Simulation summary

According to HSEsol, Mo₃Nb₂Se₁₀ (Cm) has a theoretical band gap of 0.0 eV.
At the LDA level, InCe₂Ge₂ (P4/mbm) shows a theoretical band gap of 0.0 eV.
At the HSE06 level, a PbTe₂(001) slab (Pnnm) (9.5 Å thick) shows a theoretical band gap of 1.0 eV.
According to HSE06, a Ti₅Se₄(101) slab (I4/m) (12.9 Å thick) has a theoretical band gap of 0.0 eV.
According to PBEsol, a MoNbO₄(100) slab (I4̄m2) (4.0 Å thick) has a theoretical band gap of 0.0 eV.
At the HISS level, Ga₂CuPdCa (I4̄m2) shows a theoretical band gap of 0.0 eV.
At the WC level, PtMo₃Se₄Te₄ (R3m) shows a theoretical band gap of 0.0 eV.
According to HSE06+D3, a freestanding sheet of BiSBr (P2₁/m) (layer count 5) has a theoretical band gap of 2.2 eV. In experiments on bulk BiSBr (Pnma), the band gap is 1.95 eV (experimental value quoted from Springer Materials).
According to DD-RSH-CAM, CuNa₂CsO₂ (Fmmm) has a theoretical band gap of 5.1 eV.
According to HSEsol, Ta₂Ge (Pnma) has a theoretical band gap of 0.0 eV. In the lab, Ta2Ge (phase not stated) shows a band gap of 0 eV (a metal, no gap).
According to HSE06, the (100) surface of CaAuBi2 (I4/mmm) (11.7 Å film) has a theoretical band gap of 0.0 eV.
At the TPSS level, Ni₂Cu₂ScLa (P3̄m1) shows a theoretical band gap of 0.0 eV.
According to r2SCAN, ordered BaSn₀.₂₅Ge₀.₇₅O₃ (P1) has a theoretical band gap of 3.5 eV.
According to HISS, an ordered Ga₀.₂Al₀.₈P₀.₂As₀.₈(010) slab (Cm) (6.0 Å thick) has a theoretical band gap of 1.2 eV.
At the r²SCAN+SOC level, a Zn₅Au(101̄0) slab (P6̄2m) (8.2 Å thick) shows a theoretical band gap of 0.0 eV.
According to HISS, a Cs₂GeCl₅Br(100) slab (I4mm) (7.3 Å thick) has a theoretical band gap of 4.1 eV.
According to PBEsol, an ordered Mg₀.₂₅Cd₀.₇₅S₀.₇₅Se₀.₂₅(010) slab (Cm) (4.1 Å thick) has a theoretical band gap of 2.4 eV.
At the PBEsol level, an YKTe₂(101̄0) slab (R3̄m) (5.1 Å thick) shows a theoretical band gap of 0.6 eV.
At the HSE06 level, NiHf₂As (P2₁/m) shows a theoretical band gap of 0.0 eV.
At the HSE06 level, a Cu₂AgMg(100) slab (I4̄m2) (7.7 Å thick) shows a theoretical band gap of 0.0 eV.
According to HISS, a Ni₃C(112̄0) slab (P6₃22) (6.8 Å thick) has a theoretical band gap of 0.0 eV.
According to HSE06, CoLaGe₃ (I4mm) has a theoretical band gap of 0.0 eV. In the lab, CoLaGe3 (I4mm) shows a band gap of 0 eV (a metal, no gap).
According to HSE06, an YNaSSe(112̄0) slab (R3m) (8.0 Å thick) has a theoretical band gap of 3.2 eV.
At the HSE06 level, AuAgCaSiS₄ (C2) shows a theoretical band gap of 1.7 eV.